Relaxed structures from a DFT study of interstitial Co in CaF2 (Fm-3m)

They can include metastable forms and reference structures, such as a clean host or a free molecule. Learned potentials proposed many of the starting structures, and made any amorphous part.

A periodic cell (Ca20CoF40, charge +3), relaxed in r2SCAN with forces of up to 0.11 eV/Å left:
61
Lattice="-2.7192 5.4383 8.1575 8.1575 5.4383 2.7192 -8.1575 5.4383 -2.7192" pbc="T T T"
F -6.694 6.757 -1.511
Ca -5.346 5.405 -0.09
Ca -2.717 2.718 -0.019
Ca -2.719 8.164 -0.017
Ca -0.041 5.384 0.072
F -6.702 6.557 1.194
F -4.057 4.057 1.302
F -3.995 6.746 1.291
F 1.32 6.796 1.282
F -4.185 9.517 1.281
F 1.396 4.081 1.399
F -1.377 6.75 1.351
F -1.427 9.48 1.36
F -1.334 4.016 1.476
F -6.982 9 1.511
F 1.26 9.564 1.471
Ca 0.129 2.566 2.448
Ca 2.762 5.497 2.61
Ca -5.205 8.042 2.603
Ca -2.816 10.801 2.632
Ca -2.742 5.431 2.665
Ca -0.071 8.09 2.694
Co -8.156 8.158 2.697
Ca 8.062 5.48 2.774
F -7.222 9.321 3.831
F 1.314 6.564 4.035
F 4.071 6.779 3.998
F 1.39 9.241 4.04
F -4.238 9.522 4.048
F -1.453 9.542 4.032
F -4.139 6.779 4.086
F -1.468 6.774 4.072
F -3.919 12.24 4.072
F 6.733 6.759 4.166
F -9.621 9.759 4.201
F -0.938 12.435 4.283
F -1.137 3.906 4.504
Ca 0.13 10.574 5.268
Ca 2.796 8.101 5.393
Ca -2.796 8.222 5.446
Ca -5.336 10.96 5.486
Ca -2.95 13.721 5.521
Ca -0.129 5.744 5.569
F 1.141 12.412 6.33
F -1.17 12.754 6.605
F -6.732 9.564 6.672
F -4.098 6.827 6.814
F 1.454 6.776 6.807
F -1.391 7.075 6.8
F -4.071 9.543 6.843
F 1.468 9.545 6.768
F 4.14 9.543 6.754
F -1.315 9.751 6.801
F -3.972 12.244 6.842
F -6.727 12.277 6.761
Ca 0.072 8.232 8.144
Ca 2.739 10.891 8.175
Ca -0.131 13.753 8.388
F 1.335 12.304 9.362
F 1.373 9.569 9.488
F 3.992 9.576 9.547

A periodic cell (Ca20CoF40, charge +3, atomic moments summing to 2 μB), relaxed in r2SCAN:
61
Lattice="-2.7192 5.4383 8.1575 8.1575 5.4383 2.7192 -8.1575 5.4383 -2.7192" pbc="T T T"
F -6.746 6.762 -1.368
Ca -2.726 2.713 -0.006
Ca -5.398 5.416 -0.017
Ca -2.721 8.162 0.004
Ca -0.052 5.403 0.069
F -4.074 4.054 1.322
F -4.065 6.748 1.341
F 1.323 6.785 1.291
F -4.192 9.487 1.336
F -1.376 4.061 1.388
F 1.392 4.089 1.403
F -1.382 6.78 1.368
F -1.404 9.502 1.355
F 1.32 9.539 1.374
F -6.85 6.82 1.459
F -7.057 9.227 1.514
Ca 0.023 2.68 2.443
Ca -2.803 10.808 2.648
Ca -2.723 5.429 2.705
Ca 8.123 5.448 2.725
Ca 2.757 5.465 2.66
Ca -5.215 8.046 2.732
Co -8.15 8.148 2.657
Ca -0.051 8.159 2.687
F -7.115 9.198 3.817
F 1.343 6.707 4.025
F 4.072 6.766 4.043
F 1.385 9.441 4.04
F -9.51 9.544 4.017
F 6.76 6.749 4.138
F -4.045 6.771 4.128
F -1.411 6.871 4.074
F -4.196 9.527 4.099
F -1.416 9.614 4.079
F -3.958 12.235 4.068
F -1.291 4.04 4.206
F -1.074 12.518 4.251
Ca 2.763 8.103 5.394
Ca 0.093 10.612 5.443
Ca -2.938 13.718 5.442
Ca -0.094 5.697 5.45
Ca -2.759 8.208 5.484
Ca -5.336 10.956 5.519
F -1.064 12.56 6.554
F 4.056 9.548 6.749
F -6.761 9.564 6.704
F 1.328 12.232 6.699
F 1.424 6.679 6.804
F -4.085 6.818 6.824
F -1.379 6.898 6.841
F 1.414 9.418 6.802
F -4.075 9.541 6.841
F -6.742 12.25 6.807
F -3.947 12.267 6.833
F -1.35 9.625 6.856
Ca 0.058 8.153 8.191
Ca 2.711 10.889 8.172
Ca -0.026 13.631 8.388
F 1.368 9.537 9.514
F 4.04 9.563 9.537
F 1.357 12.256 9.495

A periodic cell (Ca20CoF40, charge +3, atomic moments summing to 3.9 μB), relaxed in r2SCAN:
61
Lattice="-2.7192 5.4383 8.1575 8.1575 5.4383 2.7192 -8.1575 5.4383 -2.7192" pbc="T T T"
F -6.758 6.776 -1.346
Ca -5.398 5.416 -0.056
Ca -2.721 2.716 -0.023
Ca -0.044 5.417 0.024
Ca -2.719 8.168 -0.017
F -4.074 4.084 1.303
F -4.129 6.79 1.32
F -1.396 6.797 1.338
F 1.323 6.78 1.301
F -4.112 9.537 1.326
F -1.383 9.524 1.337
F 1.328 9.535 1.322
F -1.383 4.091 1.396
F 1.388 4.097 1.373
F -6.965 6.946 1.509
Ca 0.013 2.711 2.462
Ca 8.131 5.448 2.718
Ca -2.76 5.467 2.657
Ca 2.752 5.46 2.672
Co -8.146 8.147 2.683
Ca -5.207 8.166 2.71
Ca -0.048 8.156 2.656
Ca -2.742 10.865 2.665
F -9.397 9.41 3.932
F -6.997 9.353 3.871
F 1.363 6.796 4.013
F 4.085 6.795 4.031
F 1.372 9.52 4.013
F -4.038 12.227 4.032
F -4.113 6.787 4.09
F -1.415 6.787 4.053
F 6.785 6.782 4.086
F -4.12 9.546 4.097
F -1.413 9.51 4.053
F -1.166 3.912 4.248
F 1.214 3.929 4.207
F -1.194 12.367 4.202
Ca -0.007 5.714 5.429
Ca 2.769 8.155 5.372
Ca 0.001 10.595 5.418
Ca -2.942 13.61 5.416
Ca -2.768 8.162 5.469
Ca -5.394 10.91 5.465
F -1.178 12.416 6.588
F 1.207 12.371 6.618
F -6.777 9.536 6.722
F 4.121 9.543 6.744
F -4.082 6.793 6.804
F -1.366 6.822 6.83
F 1.415 6.788 6.791
F -4.083 9.523 6.817
F -1.37 9.538 6.835
F 1.412 9.509 6.786
F -6.76 12.239 6.786
F -4.023 12.229 6.804
Ca 0.05 8.162 8.187
Ca 2.742 10.866 8.171
Ca -0.021 13.605 8.361
F 1.382 9.53 9.503
F 4.1 9.534 9.512
F 1.369 12.231 9.455

A periodic cell (Ca20CoF40, charge +1, atomic moments summing to 2 μB), relaxed in r2SCAN with forces of up to 0.16 eV/Å left:
61
Lattice="-2.7192 5.4383 8.1575 8.1575 5.4383 2.7192 -8.1575 5.4383 -2.7192" pbc="T T T"
F -6.779 6.785 -1.421
Ca -2.722 2.718 -0.018
Ca -5.407 5.417 -0.035
Ca -2.723 8.156 -0.021
F -4.066 4.067 1.333
F 1.367 4.089 1.339
F -6.727 6.713 1.28
F -4.026 6.772 1.339
F -1.357 6.787 1.337
F 1.345 6.787 1.343
F -4.082 9.52 1.338
F -1.377 9.513 1.344
F -1.349 4.077 1.354
F 1.335 9.527 1.381
Ca 0.033 2.689 2.579
Ca -2.703 5.416 2.705
Ca 2.715 5.425 2.703
Ca 8.119 5.459 2.718
Ca -5.32 8.118 2.675
Ca -0.024 8.141 2.691
Co -8.161 8.157 2.7
Ca -2.723 10.879 2.699
F 4.075 6.784 4.046
F -6.925 9.461 4.001
F -1.388 9.517 4.049
F 1.305 3.945 4.114
F 1.351 6.748 4.056
F -4.082 6.785 4.073
F -1.391 6.806 4.058
F 6.774 6.794 4.077
F 1.37 9.439 4.054
F -4.115 9.523 4.061
F -9.596 9.601 4.12
F -4.049 12.23 4.059
F -1.237 12.291 4.118
F -1.308 4.03 4.168
Ca 2.744 8.138 5.404
Ca -2.748 8.176 5.435
Ca 0.035 10.748 5.385
Ca -5.44 10.874 5.419
Ca -2.844 13.634 5.444
Ca -0.041 5.566 5.453
F 1.302 12.283 6.67
F -1.312 12.367 6.723
F -4.097 6.808 6.785
F 1.38 6.798 6.789
F -1.376 6.873 6.785
F -6.78 9.518 6.759
F -4.081 9.53 6.791
F 1.383 9.506 6.78
F 4.075 9.529 6.766
F -1.357 9.566 6.783
F -6.787 12.236 6.775
F -4.08 12.231 6.782
Ca -2.721 10.888 8.136
Ca 2.696 10.896 8.133
Ca 0.017 8.173 8.15
Ca -0.04 13.623 8.255
F 1.35 9.528 9.501
F 4.02 9.542 9.499
F 1.342 12.237 9.483

A periodic cell (Ca20CoF40, charge -1, atomic moments summing to 2 μB), relaxed in r2SCAN with forces of up to 0.15 eV/Å left:
61
Lattice="-2.7192 5.4383 8.1575 8.1575 5.4383 2.7192 -8.1575 5.4383 -2.7192" pbc="T T T"
F -6.796 6.802 -1.39
F -4.051 4.067 -1.341
Ca -0.025 0.04 0.036
Ca -2.719 2.719 -0.003
Ca -5.413 5.396 -0.042
Ca -0.024 5.404 0.035
Ca -2.719 8.156 -0.003
F -6.673 6.651 1.244
F -1.385 4.076 1.335
F 1.363 4.077 1.325
F -4.052 6.807 1.327
F -4.057 9.514 1.333
F -4.08 4.075 1.355
F -1.361 6.805 1.36
F 1.356 6.798 1.387
F 4.104 6.799 1.379
F -1.36 9.513 1.362
F 1.358 9.512 1.384
Ca -0.003 2.721 2.716
Ca -2.76 5.474 2.695
Ca 2.743 5.473 2.678
Co -8.157 8.157 2.713
Ca -5.43 8.152 2.716
Ca 0.011 8.158 2.724
Ca -2.748 10.851 2.689
F 1.478 4.182 3.946
F -1.491 4.217 3.969
F -1.477 12.129 3.958
F -4.04 6.805 4.077
F -1.349 6.842 4.064
F 1.37 6.809 4.082
F 4.074 6.803 4.079
F 6.771 6.808 4.053
F -4.047 9.519 4.076
F -1.358 9.5 4.067
F 1.367 9.469 4.082
F -4.109 12.232 4.077
F -6.678 9.624 4.193
F -9.643 9.662 4.188
Ca -0.009 5.464 5.439
Ca -2.708 8.155 5.432
Ca 2.709 8.157 5.439
Ca 0.01 10.849 5.433
Ca -2.728 13.6 5.437
Ca -5.408 10.9 5.463
F -4.077 6.8 6.797
F -1.366 6.844 6.789
F 1.359 6.815 6.804
F -4.071 9.51 6.793
F -1.368 9.504 6.79
F 1.35 9.471 6.807
F 4.039 9.508 6.794
F -6.798 12.237 6.79
F -4.101 12.238 6.819
F -1.478 12.133 6.923
F 1.49 12.096 6.904
Ca -0.011 8.155 8.147
Ca 2.76 10.84 8.177
Ca 0.003 13.593 8.152
F 1.36 9.507 9.51
F 4.051 9.505 9.544

A periodic cell (Ca20CoF40, charge -3), relaxed in r2SCAN with forces of up to 0.21 eV/Å left:
61
Lattice="-2.7192 5.4383 8.1575 8.1575 5.4383 2.7192 -8.1575 5.4383 -2.7192" pbc="T T T"
F -6.783 6.799 -1.405
Ca -5.391 5.36 -0.09
Ca -2.716 2.716 0
Ca -2.722 8.152 -0.003
Ca -0.047 0.072 0.084
Ca -0.05 5.359 0.085
F -6.628 6.607 1.167
F -1.428 4.071 1.342
F 1.372 4.072 1.324
F -4.061 6.8 1.291
F -4.06 9.505 1.288
F -4.096 4.062 1.351
F -1.362 6.812 1.376
F 1.347 6.799 1.396
F -1.363 9.499 1.371
F 1.346 9.511 1.392
Ca 2.765 5.506 2.634
Ca -2.804 5.506 2.67
Co -8.151 8.219 2.704
Ca -5.633 8.15 2.711
Ca -2.807 10.8 2.667
Ca 0.028 8.163 2.751
Ca -0.016 2.706 2.91
F -1.542 4.265 3.912
F 1.528 4.26 3.897
F -1.555 12.041 3.902
F -4.038 6.798 4.091
F -1.353 6.834 4.053
F 1.38 6.832 4.083
F 4.059 6.81 4.073
F 6.729 6.797 4.056
F -4.041 9.512 4.089
F -1.353 9.481 4.052
F 1.38 9.484 4.086
F -4.123 12.236 4.061
F -6.61 9.701 4.248
F -9.684 9.702 4.261
Ca 0.003 5.317 5.439
Ca -2.686 8.164 5.41
Ca -0.006 11.058 5.432
Ca -2.512 13.582 5.441
Ca 2.686 8.16 5.459
Ca -5.351 10.945 5.484
F -4.058 6.808 6.798
F -1.383 6.834 6.785
F 1.353 6.833 6.82
F -6.729 9.506 6.812
F -4.061 9.499 6.8
F -1.38 9.486 6.788
F 1.352 9.483 6.816
F 4.043 9.51 6.782
F -6.796 12.247 6.776
F -4.098 12.24 6.865
F -1.536 12.049 6.985
F 1.542 12.042 6.972
Ca 0.011 13.591 7.948
Ca -0.028 8.162 8.121
Ca 2.809 10.799 8.201
F 1.366 9.501 9.495
F 1.43 12.237 9.534
F 4.067 9.503 9.581

A periodic cell (Ca20CoF40, charge -2, atomic moments summing to 1 μB), relaxed in r2SCAN with forces of up to 0.18 eV/Å left:
61
Lattice="-2.7192 5.4383 8.1575 8.1575 5.4383 2.7192 -8.1575 5.4383 -2.7192" pbc="T T T"
F -6.794 6.805 -1.397
Ca -5.396 5.369 -0.084
Ca -2.719 2.717 -0.002
Ca -2.718 8.156 -0.006
Ca -0.042 0.064 0.074
Ca -0.054 5.371 0.063
F -6.638 6.631 1.187
F -4.093 4.068 1.347
F -1.414 4.068 1.346
F 1.363 4.074 1.322
F -4.063 6.807 1.298
F -4.043 9.517 1.317
F -1.36 6.811 1.366
F 1.353 6.796 1.396
F -1.357 9.512 1.375
F 1.352 9.509 1.39
Ca -2.791 5.5 2.668
Ca 2.77 5.499 2.654
Ca -5.518 8.138 2.689
Co -8.137 8.184 2.732
Ca 0.021 8.165 2.74
Ca -2.766 10.839 2.699
Ca 0.01 2.734 2.818
F 1.52 4.231 3.909
F -1.522 4.263 3.932
F -1.483 12.121 3.976
F -4.045 6.8 4.082
F -1.356 6.847 4.053
F 1.374 6.826 4.082
F 4.073 6.811 4.08
F 6.751 6.813 4.082
F -4.057 9.513 4.077
F -1.351 9.512 4.065
F 1.377 9.485 4.093
F -4.101 12.236 4.075
F -6.679 9.633 4.17
F -9.675 9.676 4.241
Ca -0.019 5.393 5.417
Ca -2.699 8.166 5.415
Ca 2.699 8.149 5.456
Ca -5.392 10.912 5.451
Ca 0.016 10.947 5.452
Ca -2.626 13.606 5.461
F -4.064 6.806 6.803
F -1.38 6.83 6.778
F 1.352 6.807 6.806
F -6.75 9.496 6.785
F -4.073 9.5 6.791
F -1.373 9.488 6.787
F 1.354 9.472 6.814
F 4.046 9.511 6.788
F -6.802 12.237 6.774
F -4.114 12.231 6.832
F 1.52 12.055 6.942
F -1.526 12.075 6.965
Ca -0.023 8.15 8.13
Ca -0.014 13.571 8.064
Ca 2.791 10.811 8.201
F 1.358 9.5 9.504
F 1.415 12.239 9.53
F 4.065 9.501 9.567

A periodic cell (Ca20CoF40, charge -2, atomic moments summing to 2.4 μB), relaxed in r2SCAN with forces of up to 0.10 eV/Å left:
61
Lattice="-2.7192 5.4383 8.1575 8.1575 5.4383 2.7192 -8.1575 5.4383 -2.7192" pbc="T T T"
F -6.784 6.804 -1.388
F -4.055 4.073 -1.324
Ca -5.41 5.431 -0.064
Ca -2.719 2.718 -0.003
Ca -2.719 8.157 -0.003
Ca -0.029 5.431 0.057
Ca -0.028 10.883 0.057
F -6.683 6.691 1.241
F -4.086 4.068 1.346
F -1.382 4.073 1.318
F 1.372 4.072 1.331
F -4.068 6.809 1.326
F -4.066 9.504 1.324
F -1.38 6.809 1.359
F 1.347 6.804 1.382
F 4.102 6.802 1.396
F -1.379 9.504 1.358
F 1.345 9.509 1.382
Ca 0.001 2.717 2.709
Ca -2.788 5.442 2.674
Ca 2.748 5.444 2.656
Co -8.157 8.156 2.716
Ca -5.437 8.158 2.742
Ca -2.788 10.87 2.673
Ca 0.006 8.156 2.825
F -1.516 4.15 3.914
F -1.513 12.153 3.916
F 1.48 4.181 3.962
F -1.416 6.743 3.992
F 1.438 6.755 4.008
F 6.775 6.802 4.037
F -1.418 9.564 3.99
F 1.439 9.556 4.008
F -4.029 6.803 4.078
F 4.071 6.807 4.067
F -4.03 9.51 4.079
F -4.127 12.241 4.073
F -9.631 9.621 4.191
F -6.645 9.599 4.235
Ca 0.002 5.529 5.438
Ca -2.607 8.156 5.429
Ca 2.608 8.157 5.442
Ca -0.002 10.783 5.433
Ca -2.721 13.594 5.409
Ca -5.369 10.882 5.478
F -4.071 6.807 6.805
F -4.07 9.506 6.804
F 4.029 9.51 6.793
F -6.778 12.247 6.794
F -4.091 12.248 6.828
F 1.419 6.75 6.882
F -1.439 6.756 6.864
F -1.438 9.559 6.863
F 1.416 9.57 6.879
F -1.48 12.133 6.909
F 1.516 12.163 6.957
Ca -0.006 8.158 8.047
Ca 2.788 10.871 8.196
Ca -0.001 13.596 8.162
F 1.381 9.505 9.511
F 4.068 9.504 9.544

A periodic cell (Ca20CoF40, atomic moments summing to 1.2 μB), relaxed in r2SCAN:
61
Lattice="-2.7192 5.4383 8.1575 8.1575 5.4383 2.7192 -8.1575 5.4383 -2.7192" pbc="T T T"
F -6.795 6.804 -1.417
Ca -5.412 5.406 -0.064
Ca -2.723 2.719 -0.02
Ca -2.722 8.156 -0.019
F -6.711 6.684 1.221
F -4.079 4.061 1.318
F -1.355 4.093 1.273
F 1.364 4.092 1.328
F -4.056 6.786 1.298
F -1.351 6.81 1.322
F 4.063 4.067 1.359
F 1.347 6.784 1.353
F 4.067 6.783 1.408
F -4.095 9.506 1.355
F -1.381 9.526 1.362
F 1.35 9.51 1.378
Ca -0.001 2.734 2.612
Ca 2.707 5.416 2.724
Ca -2.747 5.467 2.653
Ca 8.126 5.468 2.744
Ca -5.395 8.068 2.701
Co -8.161 8.156 2.698
Ca -0.012 8.16 2.705
Ca -2.729 10.874 2.717
F -1.447 4.184 3.925
F -1.384 6.863 4.04
F -6.866 9.445 4.021
F 1.311 4.022 4.081
F -4.049 6.784 4.079
F 1.341 6.757 4.058
F 4.072 6.781 4.079
F 6.765 6.805 4.087
F 1.383 9.448 4.059
F -4.108 9.516 4.052
F -1.362 9.562 4.072
F -4.057 12.237 4.067
F -1.3 12.306 4.096
F -9.611 9.629 4.177
Ca -0.097 5.495 5.418
Ca 2.722 8.133 5.419
Ca -2.728 8.181 5.418
Ca 0.091 10.818 5.42
Ca -5.434 10.877 5.402
Ca -2.768 13.683 5.418
F -4.084 6.813 6.802
F 1.356 6.751 6.767
F -1.389 6.864 6.779
F -6.771 9.509 6.751
F -4.076 9.533 6.76
F 1.378 9.451 6.798
F 4.043 9.529 6.761
F -1.347 9.556 6.781
F -6.782 12.227 6.755
F -4.069 12.247 6.764
F -1.318 12.291 6.757
F 1.44 12.13 6.914
Ca 0.005 8.153 8.133
Ca -2.714 10.899 8.114
Ca 2.741 10.848 8.185
Ca -0.006 13.58 8.225
F 4.05 9.527 9.54

A periodic cell (Ca20CoF40, atomic moments summing to 2.7 μB), relaxed in r2SCAN:
61
Lattice="-2.7192 5.4383 8.1575 8.1575 5.4383 2.7192 -8.1575 5.4383 -2.7192" pbc="T T T"
F -6.797 6.796 -1.41
Ca -2.723 2.719 -0.019
Ca -5.411 5.41 -0.046
Ca -2.722 8.157 -0.02
F -4.075 4.071 1.341
F -1.367 4.077 1.334
F 1.359 4.083 1.317
F -6.71 6.699 1.255
F -4.048 6.793 1.329
F -1.356 6.797 1.339
F -4.063 9.514 1.331
F -1.364 9.515 1.343
F 1.353 6.791 1.364
F 1.351 9.518 1.371
Ca 0.011 2.709 2.629
Ca -2.727 5.444 2.689
Ca 2.727 5.443 2.692
Ca 8.123 5.465 2.725
Ca -5.369 8.142 2.69
Co -8.161 8.157 2.699
Ca -0.007 8.152 2.697
Ca -2.732 10.866 2.692
F -1.413 4.131 4.038
F 1.414 4.085 4.003
F -1.381 12.182 4.008
F -4.062 6.792 4.065
F -1.368 6.816 4.054
F 1.358 6.789 4.064
F 4.075 6.794 4.058
F 6.773 6.805 4.052
F -4.077 9.519 4.061
F -1.368 9.498 4.051
F 1.367 9.469 4.063
F -9.611 9.614 4.145
F -6.783 9.569 4.11
F -4.087 12.232 4.06
Ca -0.018 5.514 5.435
Ca 2.725 8.148 5.415
Ca -2.73 8.166 5.424
Ca 0.012 10.799 5.404
Ca -5.432 10.885 5.428
Ca -2.794 13.61 5.428
F -4.088 6.804 6.778
F -1.373 6.844 6.775
F 1.362 6.815 6.787
F -6.779 9.509 6.786
F -4.08 9.52 6.781
F -1.364 9.524 6.776
F 1.361 9.496 6.784
F 4.055 9.522 6.773
F -6.8 12.236 6.775
F -4.1 12.238 6.787
F -1.421 12.228 6.836
F 1.407 12.182 6.799
Ca 0.001 8.161 8.142
Ca -2.734 10.871 8.147
Ca 2.72 10.87 8.149
Ca -0.018 13.604 8.209
F 1.349 9.516 9.499
F 4.041 9.521 9.507
F 1.36 12.236 9.505

A periodic cell (Ca20CoF40, charge +2, atomic moments summing to 3 μB), relaxed in r2SCAN with forces of up to 0.21 eV/Å left:
61
Lattice="-2.7192 5.4383 8.1575 8.1575 5.4383 2.7192 -8.1575 5.4383 -2.7192" pbc="T T T"
F -6.775 6.785 -1.37
Ca -2.719 2.721 -0.02
Ca -5.428 5.449 -0.018
Ca -2.719 8.16 -0.019
F -4.073 4.086 1.324
F -1.361 4.094 1.348
F -4.084 6.788 1.339
F -1.374 6.796 1.334
F 1.337 6.785 1.332
F -4.084 9.535 1.338
F -1.374 9.523 1.335
F 1.337 9.535 1.333
F 1.382 4.096 1.35
F -6.9 6.902 1.448
Ca 0.011 2.72 2.519
Ca -2.718 5.436 2.687
Ca 2.73 5.435 2.7
Co -8.161 8.16 2.7
Ca -5.257 8.161 2.709
Ca -0.033 8.16 2.673
Ca -2.718 10.886 2.689
F 1.367 6.801 4.029
F 4.085 6.797 4.043
F -9.418 9.419 3.953
F -6.909 9.417 3.957
F 1.368 9.516 4.03
F -4.069 12.224 4.037
F -4.089 6.784 4.082
F -1.391 6.801 4.052
F 6.796 6.786 4.065
F -4.088 9.534 4.082
F -1.391 9.515 4.051
F -1.248 3.974 4.166
F 1.258 3.976 4.172
F -1.251 12.341 4.162
Ca 0 5.636 5.421
Ca 2.747 8.159 5.385
Ca -0.001 10.684 5.417
Ca -5.439 10.872 5.429
Ca -2.902 13.597 5.41
Ca -2.745 8.161 5.452
F -1.26 12.344 6.668
F 1.245 12.346 6.672
F -4.083 6.796 6.793
F -1.366 6.804 6.809
F 1.392 6.804 6.786
F -6.795 9.534 6.772
F -4.083 9.523 6.794
F -1.365 9.518 6.81
F 1.392 9.518 6.785
F 4.09 9.536 6.756
F -6.781 12.234 6.784
F -4.073 12.223 6.781
Ca -2.729 10.885 8.137
Ca 0.034 8.16 8.165
Ca 2.718 10.884 8.15
Ca -0.012 13.6 8.319
F 1.375 9.525 9.504
F 4.084 9.533 9.5
F 1.361 12.225 9.489
Ca 5.429 10.872 10.857

A periodic cell (Ca20CoF40, charge +4, atomic moments summing to 1 μB), relaxed in r2SCAN with forces of up to 0.12 eV/Å left:
61
Lattice="-2.7192 5.4383 8.1575 8.1575 5.4383 2.7192 -8.1575 5.4383 -2.7192" pbc="T T T"
F -6.69 6.75 -1.483
Ca -5.359 5.415 -0.077
Ca -2.721 2.725 -0.02
Ca -2.719 8.159 -0.02
Ca -0.067 5.367 0.097
F -4.071 4.065 1.293
F -6.775 6.63 1.255
F -4.042 6.761 1.287
F 1.313 6.797 1.258
F -4.214 9.519 1.268
F 1.406 4.086 1.419
F -1.4 6.754 1.352
F -1.433 9.483 1.351
F 1.252 9.572 1.448
F -1.357 4.016 1.499
F -7.013 9.019 1.535
Ca 0.111 2.58 2.406
Ca -2.771 5.449 2.639
Ca 2.782 5.516 2.584
Ca -5.168 8.071 2.629
Ca -2.834 10.792 2.609
Ca -0.088 8.093 2.671
Co -8.152 8.153 2.693
Ca 8.081 5.468 2.757
F -7.198 9.284 3.798
F 1.322 6.59 4.015
F 4.077 6.783 3.982
F 1.393 9.281 4.019
F -1.463 9.544 4.032
F -4.153 6.776 4.091
F -1.477 6.766 4.076
F -4.243 9.532 4.063
F -9.548 9.689 4.146
F -3.914 12.23 4.059
F 6.744 6.743 4.165
F -0.962 12.466 4.313
F -1.107 3.876 4.499
Ca 0.102 10.529 5.295
Ca 2.812 8.101 5.378
Ca -0.104 5.787 5.547
Ca -2.81 8.219 5.463
Ca -5.322 10.972 5.515
Ca -2.986 13.692 5.495
F 1.116 12.436 6.339
F -1.135 12.735 6.576
F 4.157 9.545 6.748
F -6.746 9.579 6.668
F -4.089 6.818 6.826
F 1.463 6.773 6.806
F -1.392 7.039 6.823
F 1.478 9.552 6.764
F -1.324 9.728 6.826
F -6.723 12.277 6.768
F -4.077 9.537 6.855
F -3.939 12.241 6.852
Ca 0.09 8.225 8.168
Ca 2.769 10.871 8.197
Ca -0.115 13.745 8.428
F 1.354 12.306 9.338
F 1.397 9.569 9.488
F 4.037 9.562 9.552

A periodic cell (Ca20CoF40, charge +4, atomic moments summing to 2.9 μB), relaxed in r2SCAN:
61
Lattice="-2.7192 5.4383 8.1575 8.1575 5.4383 2.7192 -8.1575 5.4383 -2.7192" pbc="T T T"
F -6.748 6.767 -1.398
Ca -2.73 2.724 -0.025
Ca -5.402 5.428 -0.033
Ca -2.718 8.162 -0.014
Ca -0.049 5.405 0.051
F -4.078 4.057 1.324
F -4.043 6.745 1.322
F 1.326 6.791 1.278
F -4.186 9.501 1.297
F -1.402 9.498 1.34
F -1.382 4.065 1.377
F 1.389 4.096 1.389
F -6.821 6.792 1.418
F -1.376 6.78 1.364
F 1.309 9.555 1.382
F -7.052 9.184 1.509
Ca 0.02 2.671 2.427
Ca 2.759 5.48 2.634
Ca -2.808 10.816 2.628
Ca -2.718 5.423 2.701
Ca 8.12 5.452 2.717
Co -8.123 8.123 2.654
Ca -5.198 8.064 2.697
Ca -0.037 8.153 2.676
F -7.121 9.217 3.81
F 1.34 6.684 4.024
F 4.065 6.78 4.021
F 1.402 9.425 4.032
F -9.531 9.563 4.04
F -1.408 9.606 4.042
F -4.045 6.775 4.106
F 6.747 6.752 4.109
F -1.407 6.859 4.058
F -4.191 9.537 4.076
F -3.959 12.237 4.055
F -1.279 4.024 4.221
F -1.051 12.5 4.243
Ca 2.762 8.091 5.399
Ca -2.761 8.228 5.447
Ca 0.09 10.612 5.403
Ca -2.931 13.713 5.438
Ca -0.1 5.681 5.455
Ca -5.335 10.958 5.503
F -1.062 12.58 6.545
F 1.313 12.265 6.632
F 4.056 9.549 6.739
F -6.76 9.578 6.705
F 1.409 6.693 6.802
F -4.088 6.826 6.794
F -1.402 6.907 6.815
F 1.407 9.441 6.789
F -4.07 9.541 6.822
F -1.351 9.635 6.825
F -6.749 12.264 6.788
F -3.953 12.27 6.83
Ca 2.711 10.9 8.137
Ca 0.037 8.159 8.171
Ca -0.039 13.664 8.379
F 1.369 9.543 9.482
F 4.027 9.579 9.52
F 1.363 12.264 9.454

A periodic cell (Ca20CoF40, charge +4, atomic moments summing to 4.9 μB), relaxed in r2SCAN:
61
Lattice="-2.7192 5.4383 8.1575 8.1575 5.4383 2.7192 -8.1575 5.4383 -2.7192" pbc="T T T"
F -6.75 6.776 -1.376
Ca -5.393 5.415 -0.068
Ca -2.78 2.732 -0.05
Ca -2.719 8.203 0.001
Ca -0.08 5.415 0.071
F -4.1 4.085 1.298
F -4.129 6.811 1.307
F 1.298 6.799 1.28
F -4.072 9.586 1.327
F -1.421 4.111 1.443
F 1.385 4.117 1.35
F -6.86 6.805 1.39
F -1.428 6.809 1.365
F -6.829 9.193 1.372
F -1.376 9.531 1.375
F 1.287 9.555 1.417
Ca 0.009 2.711 2.369
Co -7.948 7.916 2.485
Ca -2.813 5.491 2.646
Ca 2.745 5.483 2.66
Ca 8.084 5.482 2.741
Ca -0.057 8.107 2.695
Ca -5.112 8.212 2.711
Ca -2.728 10.898 2.688
F -7.169 9.183 3.727
F 4.06 6.804 4.03
F 1.393 9.433 4.028
F -1.433 6.701 4.078
F 1.325 6.699 4.061
F -4.097 6.824 4.1
F 6.729 6.819 4.06
F -1.437 9.447 4.057
F -4.145 9.605 4.127
F -1.058 12.24 4.096
F -3.958 12.287 4.086
F -9.617 9.645 4.151
F -1.024 3.756 4.418
Ca 2.782 8.114 5.411
Ca 0.01 10.477 5.405
Ca -0.084 5.654 5.527
Ca -2.789 8.183 5.494
Ca -5.322 10.997 5.531
Ca -2.908 13.719 5.498
F 1.312 12.239 6.468
F -1.058 12.594 6.464
F -6.792 9.585 6.643
F 1.426 6.703 6.822
F -4.125 6.821 6.795
F -1.384 6.934 6.838
F 1.418 9.448 6.797
F 4.145 9.573 6.757
F -6.738 12.28 6.808
F -4.1 9.542 6.859
F -1.398 9.617 6.852
F -3.947 12.286 6.859
Ca 2.714 10.896 8.141
Ca 0.053 8.163 8.19
Ca -0.114 13.69 8.328
F 1.313 12.281 9.392
F 1.36 9.562 9.499
F 3.999 9.588 9.529
